Simulation summary

We ran GGA-PBEsol on MgCd2STe2 [P3m1, #156] and found that its volume is 30.2 Å³ per atom.

We ran GGA-PBEsol on TaNb3Pt intermetallic [Cmmm, #65] and found that its volume is 17.0 Å³ per atom.

When AuMg3Zn2 intermetallic [Amm2, #38] is calculated with HSE, the density of states within about 0.4 eV of the Fermi level is 0.213 states/eV per atom.

When Ag3Tl2BiO6 [C2/m] is calculated with r²SCAN, the hole mass (harmonic mean over directions) is 2.350 m_e and the highest zone-centre vibration of the computed cell is 537.8 cm⁻¹.

When CrCo5 intermetallic [P-62m, #189] is calculated with SevenNet-l3i5 (machine-learned potential), the lowest optical phonon at the zone centre (negative if imaginary) is 155.4 cm⁻¹.

We ran GGA-PBEsol on the lithium barium strontium phosphide Li4BaSr3P4 [C2/m, #12] and found that its transverse speed of sound in a polycrystal is 3.254 km/s and its elastic Debye temperature is 379.3 K.

We ran MACE-MPA-0 (machine-learned potential) on Cu2NiSnS4 (copper nickel tin sulfide) [I-4, #82] and found that its volume is 19.3 Å³ per atom.

When W2Al2SO7 [Imm2, #44] is calculated with GGA-PBEsol, the volume is 11.1 Å³ per atom.

We ran HSE on TiO (titanium monoxide) [P-62m, #189] (remark: without LO-TO splitting) and found that its highest zone-center phonon is 605 cm⁻¹.

We ran GGA-PBEsol on LiBaAlSb2 [I-4m2] and found that its lowest optical phonon at the zone centre (negative if imaginary) is 67.25 cm⁻¹.

We ran WC on Pb2Si5C [Cmm2] (remark: doubtful: it includes the strain energy of another functional's geometry) and found that its formation energy is 0.52 eV per atom.

We ran HSEsol on YAg2Ga2 intermetallic [Fmmm, #69] and found that its density of states within about 0.4 eV of the Fermi level is 0.407 states/eV per atom.

We ran PET-OMat-S (machine-learned potential) on Ta4AuC2As [P-6m2, #187] and found that its elastic constant C44 is 108.8 GPa, its Poisson's ratio (Hill average) is 0.295, its longitudinal speed of sound in a polycrystal is 4.831 km/s, its transverse speed of sound in a polycrystal is 2.604 km/s and its elastic Debye temperature is 353.4 K.

We ran GGA-PBEsol on CaMgAgAlS4 [I-4, #82] and found that its bulk modulus is 58 GPa.

When AuPd2Sn intermetallic [P4/mmm, #123] is calculated with GGA-PBEsol, the resistivity times mean free path, ρλ (mean over directions) is 9.282 10⁻¹⁶ Ω m², the resistivity times mean free path, ρλ (in the basal plane) is 9.528 10⁻¹⁶ Ω m², the resistivity times mean free path, ρλ (along c) is 8.825 10⁻¹⁶ Ω m², the Poisson's ratio (Hill average) is 0.396, the longitudinal speed of sound in a polycrystal is 4.031 km/s and the transverse speed of sound in a polycrystal is 1.675 km/s.

We ran HSE on Y2TeH4 [R-3m, #166] and found that its volume is 13.6 Å³ per atom.

When the calcium tantalum oxide Ca3TaO4 [P2/c, #13] is calculated with r²SCAN, the lowest optical phonon at the zone centre (negative if imaginary) is -94.39 cm⁻¹.

We ran M06-2X on PtPdSe4 [P21/c] (+3% biaxial strain in the (001) plane) and found that its computed band gap is 2.98 eV.

We ran rigid-ion Morse (force field) on the magnesium zinc oxide Mg2Zn3O5 [I-4m2, #119] and found that its shear modulus (Hill average) is 34.59 GPa, its Young's modulus (Hill average) is 95.79 GPa, its elastic constant C11 is 207.4 GPa, its elastic constant C12 is 78.58 GPa, its elastic constant C13 is 129.6 GPa and its elastic constant C33 is 156.3 GPa.

When the barium strontium platinum silicide BaSrPtSi [R3m, #160] is calculated with GGA-PBEsol, the density of states within about 0.2 eV of the Fermi level is 0.771 states/eV per atom, the mean Fermi velocity is 2.955 10⁵ m/s, the shear modulus (Hill average) is 8.49 GPa, the Young's modulus (Hill average) is 22.54 GPa, the elastic constant C11 is 59.70 GPa and the elastic constant C12 is 22.32 GPa.

When TiWIr6 intermetallic [P4/mmm, #123] is calculated with HSE (remark: doubtful: it includes the strain energy of another functional's geometry), the formation energy is -0.69 eV per atom.

We ran PET-MAD-S 1.6 (machine-learned potential) on Ga3AlNSb3 [Pmm2, #25] (remark: without LO-TO splitting) and found that its highest zone-center phonon is 388 cm⁻¹.

We ran SevenNet-l3i5+D3(BJ) (machine-learned potential) on the hafnium rhodium phosphide HfRhP [F-43m, #216] and found that its volume is 17.0 Å³ per atom.

When Y3CuO6 [P-1] is calculated with MACE-MPA-0 (machine-learned potential), the bulk modulus is 143 GPa.

When ScHf4Ti [Amm2] (-2.4% biaxial strain in the (100) plane) is calculated with r²SCAN, the lattice constant a is 5.052 Å, the lattice constant b is 9.295 Å, the lattice constant c is 5.369 Å, the density is 10.63 g/cm³, the mean distance to the nearest neighbour is 3.049 Å and the shortest distance from Hf to its first shell of neighbours is 3.030 Å.

We ran r²SCAN on ZrRhBi [F-43m] (+2% biaxial strain in the (001) plane, other dimensions held) (remark: without LO-TO splitting) and found that its highest zone-center phonon is 178 cm⁻¹.

When V2Al3 intermetallic [P4/m, #83] is calculated with LAK, the volume is 14.5 Å³ per atom.

When InGa2N2As [P3m1, #156] is calculated with OFR2, the volume is 16.2 Å³ per atom.

We ran r2SCAN+SOC on ScTiIr intermetallic [P-62m, #189] and found that its density of states within about 0.2 eV of the Fermi level is 1.044 states/eV per atom.

We ran r²SCAN on Sc2N [I41/amd] and found that its formation energy is -1.42 eV per atom.

When γ-copper(I) iodide [F-43m, #216] (under 0.5 GPa pressure) is calculated with DFT-LDA, the shear modulus (Hill average) is 18.24 GPa, the Young's modulus (Hill average) is 49.62 GPa, the elastic constant C11 is 72.92 GPa, the elastic constant C12 is 52.00 GPa and the elastic constant C44 is 26.47 GPa. Measurements on CuI (sphalerite, F-43m) at ambient pressure find a C11 of 45.1 GPa, a C12 of 30.7 GPa and a C44 of 18.2 GPa.

We ran B3LYP on wulfenite (lead molybdate) (under 6 GPa pressure) and found that its volume is 14.6 Å³ per atom. Experimentally, PbMoO4 (I41/a) at ambient pressure has a volume of 14.88 Å³/atom (diffraction).